Computed values

HSE06+D3(BJ) gives orthorhombic ReW₃S₄Se₄ (space group Imm2) a computed band gap of 0.00 eV. GGA-PBEsol predicts that tetragonal FeNi₅As (space group P4/mmm) (under 2.5 GPa) has a computed band gap of 0.00 eV. r2SCAN+rVV10 predicts that Nb2Sn3Se10 (space group C2/m) (remark: doubtful: the gap is so narrow that the bands may be crossed or inverted) has a computed band gap of 0.07 eV. HSE gives tetragonal CdGa₂GeAs₄ (space group I-42m) (constrained to the CdGa₂SnAs₄ lattice) a computed band gap of 0.38 eV. GGA-PBEsol gives Zr2Ti2Ru3N7 (space group R3m) (-1.5% biaxial strain in the (0001) plane, other dimensions held) a computed band gap of 0.00 eV. Measurements on unstrained InGaS3 (P61) find a band gap of 2.73 eV (imaging spectroscopic ellipsometry). DD-RSH-CAM gives orthorhombic InGaS₃ (space group Cmc2₁) ((010) in-plane biaxial strain of +2.4%) a computed band gap of 2.85 eV. HISS gives triclinic C₂₂H₂F₁₀O₂Se₃ (space group P-1) a computed band gap of 2.47 eV. AM05 gives orthorhombic In₄NAs₃ (space group Pmm2) a computed band gap of 0.00 eV. r2SCAN+D3(BJ) gives L12 TaIr3 (space group Pm-3m) a computed band gap of 0.00 eV. MS0 predicts that monoclinic Y₆Te₂S (space group C2/m) has a computed band gap of 0.00 eV. HSE gives orthorhombic Rb₂GeSb₂ (space group Ibam) a computed band gap of 1.06 eV. LAK gives Mg6Te5Se (space group C2/m) (-1.2% uniaxial strain along [010]) a computed band gap of 0.96 eV. M06-SX gives tetragonal La₂As₄O₈BrCl (space group I4/mmm) (constrained to the La₂Sb₄O₈BrCl lattice) a computed band gap of 1.15 eV. GGA-PBEsol gives monoclinic RbCN (under 0.5 GPa) a computed band gap of 5.09 eV. HISS gives C4H6N6O3 (space group C2/c) (-1.2% biaxial strain in the (001) plane) a computed band gap of 3.83 eV. OFR2 gives monoclinic Ta₂GaCl₆ (space group C2/m) ((001) in-plane biaxial strain of -1.5%) a computed band gap of 0.00 eV. In experiments on AgCNS (C2/c), the band gap is 3.4 eV (powder, nanostructure, diffuse reflectance). HSE gives orthorhombic AgCNS a computed band gap of 3.59 eV. OFR2 predicts that monoclinic WAs₂ (space group C2/m) has a computed band gap of 0.00 eV. DD-RSH-CAM gives orthorhombic GaVO₄ (space group Cmcm) (uniaxially strained by +1.5% along [100], zero transverse strain) a computed band gap of 6.26 eV. HISS gives Y2TaN3O (space group Immm) a computed band gap of 1.78 eV. DD-r2SCANH gives triclinic C₁₅H₁₀O₂ (space group P-1) (under 1 GPa) a computed band gap of 3.28 eV. r²SCAN gives cubic HgIn₂O₄ (space group Fd-3m) a computed band gap of 0.65 eV. HSE gives tetragonal Ti₅Al₁₁ (space group P4mm) (+2.4% uniaxial deformation along [110]) a computed band gap of 0.00 eV. r²SCAN gives Hf5Ga6 (space group Cmmm) (on the lattice of Ti5Ga6) a computed band gap of 0.00 eV.